First-principles data

According to EAM (force field), Pt5Ta in Cmmm has a lowest Γ-point phonon frequency excluding acoustic modes (imaginary reported as negative) of 78.54 cm⁻¹.
At the PET-OMat-S (machine-learned potential) level, Y4AsP2Se in P2/m shows a Voigt–Reuss–Hill shear modulus of 53.10 GPa, a Young's modulus (Voigt–Reuss–Hill average) of 130.3 GPa, a Voigt-Reuss-Hill Poisson ratio ν_VRH of 0.227, an isotropic aggregate V_P of 5.460 km s⁻¹, a transverse elastic wave velocity in the polycrystal of 3.247 km s⁻¹ and an elastic-constant Debye temperature T_D of 373.4 K.
At the DFT-PBEsol level, GaCo4Y in F-43m shows an elastic modulus C44 of 38.86 GPa, a largest atomic spin magnetic moment of 1.104 Bohr magnetons, a Voigt-Reuss-Hill Poisson ratio ν_VRH of 0.404, an isotropic aggregate V_P of 4.785 km s⁻¹, a transverse elastic wave velocity in the polycrystal of 1.920 km s⁻¹ and an elastic-constant Debye temperature T_D of 274.1 K. In experiments on GaCo4Y (alloy, P6/mmm), the ordered moment is 1 μB (for Co, 293 K, neutron powder diffraction).
At the SG4 level, AgTaZr in P4/nmm shows a heat of formation of -0.1 eV/atom.
According to DFT-HSE06, Cs2La2SSe3 in P3m1 (-0.75% biaxial strain in the (0001) plane) has a calculated E_gap of 3.0 eV.
At the optB88-vdW level, L12 Cu3Al shows a heat of formation of -0.2 eV/atom. When Cu3Al (phase not stated) is measured, the formation enthalpy is -16.8 kcal/mol (298 K).
According to DFT-HSE06, AlCuNi in Cmcm ((010) biaxial strain, ε_∥ = +2.4%, ε_⊥ = 0) has a calculated E_gap of 0.0 eV.
According to DFT-r2SCAN, monoclinic CoAs2 has a cell parameter a of 5.886 Å, a b of 5.848 Å, a unit-cell parameter c of 5.936 Å, a calculated density of 7.536 g cm⁻³, an average nearest-neighbor distance ⟨d_NN⟩ of 2.327 Å and an angle between the a and c axes of the conventional cell of 115.8 degrees. Measurements on it find a = 5.911, b = 5.868, c = 5.959 Å (powder, on the paper's own axes) and a density of 7.49 g/cm³ (arsenopyrite, 298 K).
At the DFT-PBEsol level, InLuOSe2 in P4/nmm (remark: doubtful) shows an orientationally averaged effective hole mass (harmonic average) of 0.864 mₑ.
According to DFT-HSE06, NiAs-type AlAs (-1.2% biaxial strain parallel to (0001)) has a density of states N(E) averaged over approximately E_F ± 0.2 eV of 0.159 states/eV per atom, a mean Fermi speed of 6.885 10⁵ m/s, a strain energy of 2.756 meV per atom and a mean in-plane stress (negative in compression) of -2.130 GPa.
According to r2SCAN+rVV10, Sn2Cd2S3Te in Amm2 (fixed Pb2Sn2S3Te cell) (remark: without LO-TO splitting) has a highest phonon wavenumber at q = 0 (without LO–TO splitting) of 247 cm⁻¹.
According to DFT-PBEsol, Al2Pt3Ca in P6/mmm has a density of states N(E) averaged over approximately E_F ± 0.2 eV of 0.258 states/eV per atom, a Voigt–Reuss–Hill shear modulus of 80.89 GPa, a Young's modulus (Voigt–Reuss–Hill average) of 205.4 GPa, an elastic modulus C11 of 258.5 GPa, an elastic modulus C12 of 74.84 GPa and an elastic modulus C13 of 93.62 GPa.
According to DFT-r2SCAN, ZnRbP in P4/nmm has a CBM effective mass of 0.24 mₑ.
At the r2SCAN+SOC level, In3S2 in C2/m shows a density of states N(E) averaged over approximately E_F ± 0.4 eV of 0.171 states/eV per atom.
At the DFT-HSE06 level, CuBC4N4 in P-43m (-4.5% strain applied along the [001] axis) shows a calculated E_gap of 4.7 eV.
At the DFT-HSE06 level, MoTi3Si2 in Cmmm shows a density of states N(E) averaged over approximately E_F ± 0.2 eV of 0.641 states/eV per atom.